Q: What does r²SCAN+rVV10 give for an atomically thin sheet of molybdic oxide-II (1 monolayer)?
A: The calculated smallest valence-to-conduction band gap at the same k-point is 2.889 eV.
Experimentally, MoO3 (orthorhombic alpha-MoO3, Pnma) has a smallest direct gap of 3.2 eV (nanostructure, diffuse reflectance spectroscopy).

Q: What does HSE06 give for the alpha-cesium chloride(110) surface in Pm-3m (5.6 Å thick film)?
A: The calculated smallest valence-to-conduction band gap at the same k-point is 5.379 eV.
Experiment gives bulk CsCl (Pm-3m) a band gap of 8.2 eV.

Task: estimate the GGA-PBE result for the beta-silicon nitride(0001) surface (4.4 Å thick film).
Answer: calculated smallest valence-to-conduction band gap at the same k-point 1.309 eV
As measured, bulk Si3N4 (c (cubic), Fd-3m) has a band gap of 4.8 eV.

Task: estimate the GGA-PBEsol result for the GaAl<sub>2</sub>As<sub>3</sub>(11-20) surface in P3m1 (6.0 Å thick film).
Answer: calculated smallest valence-to-conduction band gap at the same k-point 0.442 eV

Task: estimate the GGA-PBEsol result for KLuF4 in R-3m (remark: doubtful).
Answer: calculated smallest valence-to-conduction band gap at the same k-point 6.375 eV

Q: What does GGA-PBE give for PbSnSeTe in R3m (remark: doubtful: the gap is so narrow that the bands may be crossed or inverted)?
A: The calculated smallest valence-to-conduction band gap at the same k-point is 0.112 eV.

Task: estimate the HSE06 result for an atomically thin sheet of Sn<sub>2</sub>SSe<sub>3</sub> in Pm (2-layer).
Answer: calculated smallest valence-to-conduction band gap at the same k-point 1.517 eV

Q: What does GGA-PBE give for the GaBAsSb(11-20) surface in R3m (7.6 Å thick film)?
A: The calculated smallest valence-to-conduction band gap at the same k-point is 0.962 eV.

Q: What does HSE06@PBE give for the high-pressure rhombohedral KO<sub>3</sub>Cl(11-20) surface (8.6 Å thick film)?
A: The calculated smallest valence-to-conduction band gap at the same k-point is 6.962 eV.
In experiments on bulk KO3Cl (P21/m), the band gap is 8.0 eV (reflection and photoemission yield spectra).

Task: estimate the HSE06 result for the chalcopyrite silver gallium diselenide(110) surface (6.3 Å thick film).
Answer: calculated smallest valence-to-conduction band gap at the same k-point 2.159 eV
In experiments on bulk AgGaSe2 (I-42d), the band gap is 1.83 eV (direct).

Task: estimate the PBE0@PBE result for BiSbSe<sub>2</sub>Te in C2/m.
Answer: calculated smallest valence-to-conduction band gap at the same k-point 1.073 eV
Measurements on BiSbSe2Te (tetradymite solid solution, R-3m) find a band gap of 0.3 eV (77 K, scanning tunneling spectroscopy).

Task: estimate the HSE06@PBE result for SnGeSeTe in Pm.
Answer: calculated smallest valence-to-conduction band gap at the same k-point 0.963 eV

Task: estimate the PBE+D3(BJ) result for an atomically thin sheet of bismuth telluride iodide (BiTeI) in P6<sub>3</sub>mc (1 monolayer).
Answer: calculated smallest valence-to-conduction band gap at the same k-point 1.972 eV
In the lab, bulk BiTeI (P-3m1) shows a band gap of 0.38 eV.

Task: estimate the LDA (VWN) result for hexagonal La2O3 in P-3m1.
Answer: calculated smallest valence-to-conduction band gap at the same k-point 3.819 eV
In experiments on La2O3 (C-form, Ia-3), the optical gap is 5.6 eV (film, onset of strong absorption, UV absorption edge).

Q: What does HSE06 give for the (100) face of rutile (titania) (4.6 Å thick film)?
A: The calculated smallest valence-to-conduction band gap at the same k-point is 4.839 eV.
In the lab, bulk TiO2 (rutile, P42/mnm) shows a smallest direct gap of 3.2 eV.

Q: What does HSE06@PBE give for N-phase sodium niobium oxide?
A: The calculated smallest valence-to-conduction band gap at the same k-point is 4.701 eV.
In experiments on NaNbO3 (Pbcm), the smallest direct gap is 4.45 eV (295 K, spectroscopic ellipsometry).

Task: estimate the HSE06@PBE result for an atomically thin sheet of P-gold monobromide (5-layer).
Answer: calculated smallest valence-to-conduction band gap at the same k-point 2.426 eV

Q: What does rev-vdW-DF2 give for the (11-20) face of sodium tantalum oxide (NaTaO<sub>3</sub>) in R3c (11.0 Å thick film)?
A: The calculated smallest valence-to-conduction band gap at the same k-point is 3.068 eV.
In the lab, bulk NaTaO3 (orthorhombic, Pnma) shows a band gap of 4.1 eV (direct).

Q: What does LDA (VWN) give for an atomically thin sheet of rhombohedral bismuth iodide (2-layer)?
A: The calculated smallest valence-to-conduction band gap at the same k-point is 2.341 eV.
In the lab, bulk BiI3 (R-3) shows a smallest direct gap of 1.96 eV (single crystal, spectroscopic ellipsometry).

Task: estimate the GGA-PBE result for the Al<sub>2</sub>PAs(11-20) surface in R3m (7.9 Å thick film).
Answer: calculated smallest valence-to-conduction band gap at the same k-point 1.554 eV

Task: estimate the HSE06@PBE result for SrBiS<sub>2</sub>F in P4/nmm.
Answer: calculated smallest valence-to-conduction band gap at the same k-point 1.127 eV
In experiments on it, the optical gap is 1.07 eV (at an unstated temperature, by optical absorption, on a powder).

Task: estimate the HSE06@PBE result for a sheet of InGaS2 in R3m (2 layers).
Answer: calculated smallest valence-to-conduction band gap at the same k-point 2.201 eV

Task: estimate the r²SCAN result for the (11-20) surface of GeSb2Se4 in R-3m (3.8 Å film).
Answer: calculated smallest valence-to-conduction band gap at the same k-point 1.591 eV

Task: estimate the GGA-PBE result for the (11-20) surface of α-LiGaO2 in R-3m (7.3 Å film).
Answer: calculated smallest valence-to-conduction band gap at the same k-point 2.519 eV
Measurements on bulk LiGaO2 (Pna21) find a band gap of 5.2 eV.